- Mg2HfGeO6 (space group R3), +1.2% uniaxial strain along [0001]: DFT (PBEsol) volume 10.6 Å3/atom
- RhCoAgF6 (space group P312, no. 149): DFT (r2SCAN) heat of formation -1.82 eV atom⁻¹
- Sn6CuPt (space group R-3, no. 148): DFT (PBEsol) (remark: without LO-TO splitting) highest-frequency Γ mode without LO–TO splitting 198 cm⁻¹
- GaPd4La (space group Cmmm, no. 65): DFT (r2SCAN) Debye temperature from elastic constants 272.7 K
- GeS2 (space group P4_2/nmc, no. 137), 3 GPa: rVV10 volume 21.1 Å3/atom [experiment: GeS2 (I-42d) at ambient pressure: volume 22.88 Å³/atom (diffraction)]
- Pd9CoMn2 (space group I4/mmm, no. 139), ordered, space group I4/mmm, 56% unlike pairs: DFT (PBEsol) heat of formation -0.10 eV atom⁻¹
- ZrHfSi2C4 (space group P3m1, no. 156): DFT (PBEsol) median optical transition energy 2.886 eV
- C4H6N4O4 (space group R-3), at 2 GPa: r2SCAN+D3(BJ) volume 8.3 Å3/atom [experiment: C4H6N4O4 (R-3) at ambient pressure: volume 9.41 Å³/atom (293 K, diffraction)]
- MnTl2F4 (space group I4/mmm, no. 139): N12 heat of formation -2.01 eV atom⁻¹
- In4NPAs2 (space group P3m1, no. 156): PET-MAD-S 1.6 (machine-learned potential) volume 24.2 Å3/atom
- C18H10Cl2O2S2 (space group P-1, no. 2), +1.5% strain applied along the [100] axis: DFT (LDA) computed minimum direct energy gap 1.296 eV [experiment: unstrained C18H10Cl2O2S2 (P-1): optical gap 2.08 eV (295 K, optical spectroscopy)]
- AlGaPSb (space group P3m1, no. 156): DFT (LDA) Voigt–Reuss–Hill shear modulus 36.26 GPa, VRH-averaged elastic modulus E 91.98 GPa, elastic stiffness c11 114.3 GPa, elastic stiffness c12 44.63 GPa, elastic stiffness c13 31.76 GPa, elastic stiffness c33 153.0 GPa
- W3PtS6Se2 (space group C2/m): r2SCAN+rVV10 volume 19.5 Å3/atom
- VSiCSn (space group Pmm2, no. 25): PET-OMat-S (machine-learned potential) volume 18.1 Å3/atom
- Cd4Rh2Mn (space group P4/mmm, no. 123), keeping the MnRh2Ga4 lattice: optB88-vdW near-Fermi-level density of states (DOS, window half-width ≈ 0.4 eV) 0.534 states/eV per atom, largest on-site spin moment 3.181 μB
- CdTeMoO6 (space group P-42_1m, no. 113), +2% strain applied along the [110] axis: EV93 computed minimum direct energy gap 3.341 eV [experiment: unstrained CdTeMoO6 (tetragonal, P-421m): band gap 3.59 eV]
- K2SnAs2 (space group Ibam): PBEsol+D3 hole effective mass m_h* harmonically averaged over directions 1.299 m_e
- Ir2PdPtFe6 (space group P4mm, no. 99): DFT (PBEsol) (remark: not the ground state) heat of formation -0.02 eV atom⁻¹
- Zr2AuNiCu2In2 (space group P-4m2): DFT (PBEsol) volume 16.5 Å3/atom
- BiSr2SbO6 (space group R-3, no. 148): B3PW91 energy at which optical absorption first reaches 10 per micrometre 4.498 eV, R at 589 nm 12.45 %, n(589 nm) 2.090, k at 589 nm 0.000, n(193 nm) 2.289, k at 193 nm 1.100
- PtCoGeSi (space group P4mm): DFT (PBEsol) elastic stiffness c13 162.6 GPa, elastic stiffness c33 303.6 GPa, elastic stiffness c44 93.59 GPa, Poisson's ratio from the Hill-averaged bulk and shear moduli 0.385
- ZnMgSr4Sb4 (space group Cm, no. 8), biaxial ε_∥ = -1.5%, (001) plane: DFT (r2SCAN) length of lattice vector a 17.47 Å, unit cell dimension b 4.649 Å, cell length c 8.120 Å, D_calc 4.672 g/cc, mean distance to the closest neighbouring atom 3.000 Å, shortest center-to-vertex distance in the Sb coordination polyhedron 2.748 Å
- CoZrGe2 (space group P4/nmm, no. 129): DFT (r2SCAN) D_calc 7.664 g/cc, mean distance to the closest neighbouring atom 2.542 Å, length of lattice vector a 3.780 Å, cell length c 8.959 Å, average Zr-site bond length (12 nearest neighbors) 2.894 Å
- Al3Ni2Nb (space group P4/mmm, no. 123): DFT (r2SCAN) length of lattice vector a 2.860 Å, cell length c 9.753 Å, D_calc 6.063 g/cc, mean distance to the closest neighbouring atom 2.532 Å
- MgSc2SiSe6 (space group R-3): hybrid DFT (HSE06) D_calc 4.515 g/cc, mean distance to the closest neighbouring atom 2.544 Å, length of lattice vector a 6.666 Å, cell length c 17.66 Å, mean radius of the first coordination shell around the selenium site 2.476 Å
- LuLa5As6 (space group C2/m, no. 12): hybrid DFT (HSE06) computed electronic band gap 0.00 eV
- Al8C2S7O (space group Cm), -0.75% biaxial strain in the (010) plane: DFT (PBEsol) hole effective mass m_h* harmonically averaged over directions 1.042 m_e, ΔE vs. the undeformed cell 0.730 meV/atom, mean in-plane normal stress in the tension-positive convention -0.792 GPa
- CrBiTe2 (space group R-3m): optPBE-vdW near-Fermi-level density of states (DOS, window half-width ≈ 0.4 eV) 0.397 states/eV per atom, largest on-site spin moment 2.920 μB
- CrV2ZrC4 (space group R3m, no. 160): DFT (PBEsol) near-Fermi-level density of states (DOS, window half-width ≈ 0.2 eV) 0.580 states/eV per atom, spin polarization near E_F 17.05 %, largest on-site spin moment 1.040 μB
- FeRuBa2O6 (space group Fm-3m, no. 225): PET-OMat-S (machine-learned potential) (remark: without LO-TO splitting) highest-frequency Γ mode without LO–TO splitting 673 cm⁻¹
- Ba4Co4SiGe3 (space group I4mm), +0.5% biaxial strain in the (001) plane: DFT (PBEsol) near-Fermi-level density of states (DOS, window half-width ≈ 0.4 eV) 0.797 states/eV per atom, ΔE vs. the undeformed cell 0.350 meV/atom, mean in-plane normal stress in the tension-positive convention 0.441 GPa
- ordered Ba0.25Sr0.75S (space group P4/mmm, no. 123): HSE06+BSE refractive index at 589 nm including excitonic effects 2.406